[r2SCAN] WPt3 in P63/mmc, hexagonal: bulk elastic modulus = 301 GPa
[r²SCAN+rVV10] Rb2Mn3S4 in Ibam, orthorhombic: bulk elastic modulus = 32 GPa
[r2SCAN] Li5CuBi2 in P-4m2: bulk elastic modulus = 35 GPa
[r²SCAN+rVV10] InSbTe3 in R3m, rhombohedral: bulk elastic modulus = 30 GPa
[r2SCAN] MgTi3N4 in R-3m, rhombohedral: bulk elastic modulus = 252 GPa
[r2SCAN] MgSb2Se4 in Pnma, orthorhombic: bulk elastic modulus = 26 GPa
[r²SCAN+rVV10] ordered CsBr0.5Cl2.5 in P21/m, monoclinic: bulk elastic modulus = 14 GPa
[r2SCAN] LiAgSb2Se4 in P21/m, monoclinic: bulk elastic modulus = 28 GPa
[r2SCAN] ScVO4 in P2/c: bulk elastic modulus = 159 GPa [measured: ScVO4 (zircon, I41/amd): bulk modulus 178 GPa (300 K, high-pressure powder XRD)]
[r²SCAN+rVV10] TeSe2O6 in P21: bulk elastic modulus = 31 GPa
[r2SCAN] La2MgC4 in P4/mbm, tetragonal: bulk elastic modulus = 99 GPa
[r2SCAN] Li3BO in R-3m: bulk elastic modulus = 87 GPa
[r2SCAN] Al2CTe in I-42d, tetragonal: bulk elastic modulus = 96 GPa
[r²SCAN+rVV10] BaLaThCu3Sb4 in Cc, monoclinic: bulk elastic modulus = 72 GPa
[r2SCAN] Si7Se12S2 in I-4: bulk elastic modulus = 6 GPa
[r2SCAN] Ag5CdSi in P4/mmm, tetragonal: bulk elastic modulus = 93 GPa
[r2SCAN] Mg3Hf2TiPt6 in I4/mmm, tetragonal: bulk elastic modulus = 171 GPa
[r2SCAN] Sc2Se in P-3m1, trigonal: bulk elastic modulus = 70 GPa
[r²SCAN+rVV10] Be7SnTe8 in P3m1, trigonal: bulk elastic modulus = 56 GPa
[r2SCAN] WFe7Al12Si10 in R3: bulk elastic modulus = 123 GPa
[r2SCAN] InSnGeTe3 in P3m1, trigonal: bulk elastic modulus = 44 GPa
[r²SCAN+rVV10] ZnIn2SnP4 in P-42m, tetragonal: bulk elastic modulus = 73 GPa
[r2SCAN] BeAlSnP3 in Imm2: bulk elastic modulus = 82 GPa
[r²SCAN+rVV10] ordered In0.5Ga0.5Se in R3m, rhombohedral: bulk elastic modulus = 29 GPa